First-principles data

| Compound | Space group | Case | Method | Remark | Result | lab value |
|---|---|---|---|---|---|---|
| Fe$_2$MnO$_2$F$_4$ | P4$_2$/mnm | transition: Néel | r²SCAN+U+rVV10 fit to orders | - | mean-field T_N from exchange constants fitted to magnetic orderings 622 K; paramagnetic Curie temperature θ$_p$ by total-energy mapping of magnetic orders -752 K; spin-wave bandwidth (total-energy mapping method) 74 meV; magnon velocity from energy mapping 19.3 km/s | - |
| U2Co5B4 | Fmmm | - | r2SCAN | - | maximum magnetic moment on an individual atom 1.11 Bohr magnetons; spontaneous magnetization 0.41 T; Fermi-level spin polarization magnitude 45 %; magnetic energy difference ΔE = E$_{other}$ − E$_{FM}$ (lowest-energy other order) 11 meV per magnetic atom | - |
| TiTlCl$_3$ | P$\bar{1}$ | - | r²SCAN+U | - | crystallographic density D$_x$ 4.48 g/cm3; decomposition energy (negative if stable) -18 meV per atom | - |
| VLiCsTe$_2$ | I$\bar{4}$m2 | - | PBE | - | formation energy -0.68 eV per atom | - |
| RuNi$_2$Se$_6$ | Pbca | - | r2SCAN | - | crystallographic density D$_x$ 7.06 g/cm3; decomposition energy (negative if stable) 4 meV per atom; cohesive energy per atom 3.81 eV per atom | - |
| PaO | Fm-3m | - | r2SCAN | - | maximum magnetic moment on an individual atom 0.35 Bohr magnetons; spontaneous magnetization 0.20 T; Fermi-level spin polarization magnitude 74 %; magnetic energy difference ΔE = E$_{other}$ − E$_{FM}$ (lowest-energy other order) 19 meV per magnetic atom | - |
| HfSr$_2$S$_4$ | I4/mmm | - | r²SCAN+rVV10 | - | formation energy -2.12 eV per atom | - |
| Be$_2$LiH$_5$ | Pmc2$_1$ | - | PBE | - | magnetization M 0.00 μB/atom | - |
| CsCr5Se8 | C2/m | - | r2SCAN | the magnetic order is undecided | magnetization M 1.07 μB/atom | - |
| Y$_4$AsP$_2$ | I$\bar{4}$2d | - | r2SCAN | - | formation energy -1.48 eV per atom | - |
| BeLiB | P2$_1$/m | - | PBE | - | bulk modulus 55 GPa | - |
| LiB | P6$_3$/mmc | - | r2SCAN | - | crystallographic density D$_x$ 1.36 g/cm3; decomposition energy (negative if stable) 22 meV per atom; cohesive energy per atom 4.10 eV per atom; total DOS at the Fermi energy 0.17 per eV per atom | - |
| TiLaSbO | P4/nmm | - | r²SCAN+rVV10 | - | crystallographic density D$_x$ 6.22 g/cm3; decomposition energy (negative if stable) 116 meV per atom; cohesive energy per atom 5.78 eV per atom; total DOS at the Fermi energy 0.21 per eV per atom | - |
| Ca$_4$OF$_6$ | P6$_3$mc | - | DD-r²SCANH | - | calculated electronic band gap 8.62 eV | - |
| Al$_2$EuH$_8$ | I$\bar{4}$ | - | r2SCAN | - | magnetization M 0.64 μB/atom | - |
| LiScTl | P63/mmc | - | r2SCAN | - | maximum magnetic moment on an individual atom 0.06 Bohr magnetons; spontaneous magnetization 0.01 T; Fermi-level spin polarization magnitude 52 %; magnetic energy difference ΔE = E$_{other}$ − E$_{FM}$ (lowest-energy other order) 0.0 meV per magnetic atom | - |
| La$_2$SiB$_7$ | Cmmm | - | r2SCAN | - | crystallographic density D$_x$ 5.15 g/cm3; decomposition energy (negative if stable) 83 meV per atom; cohesive energy per atom 6.16 eV per atom; total DOS at the Fermi energy 0.15 per eV per atom | - |
| NiKI$_4$ | I4$_1$/a | - | r²SCAN+rVV10 | - | magnetization M 0.00 μB/atom | - |
| KLi2Gd2As3 | P-6m2 | - | r2SCAN | - | modulus of rigidity 29.4 GPa; Young's modulus 72 GPa | - |
| Ta$_2$LiC$_3$ | C2/m | - | r2SCAN | - | C p-projected N(E$_F$) 0.289 per eV per atom of any kind | - |
| RhMnO$_3$ | R$\bar{3}$ | - | r²SCAN+rVV10 | - | formation energy -1.48 eV per atom | - |
| YAsOSe$_2$ | C2/c | - | r2SCAN | - | crystallographic density D$_x$ 5.09 g/cm3; decomposition energy (negative if stable) 4 meV per atom; cohesive energy per atom 4.75 eV per atom | - |
| Sr2AlRuO6 | Fm-3m | - | r²SCAN+rVV10 | - | maximum magnetic moment on an individual atom 1.48 Bohr magnetons; spontaneous magnetization 0.00 T; magnetic energy difference ΔE = E$_{other}$ − E$_{FM}$ (lowest-energy other order) -85 meV per magnetic atom | - |
| PbZrF8 | P-4 | - | r2SCAN | - | cell volume per atom 11.3 Å³ per atom | - |
| W$_2$CuLi$_2$O$_8$ | P$\bar{1}$ | - | r2SCAN | - | magnetization M 0.00 μB/atom | - |
| InLaO$_3$ | Cmcm | - | r2SCAN | - | formation energy -2.73 eV per atom | - |
| Fe$_3$O$_2$Br$_5$ | Cm | - | r²SCAN+U+rVV10 | - | cell volume per atom 27.7 Å³ per atom | - |
| NdLiTeS | R$\bar{3}$m | - | r2SCAN | - | bulk modulus 39 GPa | - |
| layered Li2MnO3 | C2/m | - | HSE06 | - | calculated electronic band gap 4.23 eV | band gap 2.17 eV (powder, diffuse reflectance) |
| TiSrN$_2$ | R$\bar{3}$m | - | r2SCAN | - | formation energy -1.33 eV per atom | - |
| C$_3$H$_3$N$_3$I | P$\bar{1}$ | - | a learned potential, which relaxed it where DFT didn't | - | MLFF-relaxed volume 14.44 Å³ per atom; MLFF formation energy at the MLFF-optimized geometry 0.250 eV per atom; energy above the convex hull after relaxation with a machine-learned potential alone 469 meV per atom | - |
| NaScS2 | Fd-3m | - | DD-r²SCANH | - | calculated electronic band gap 3.05 eV | - |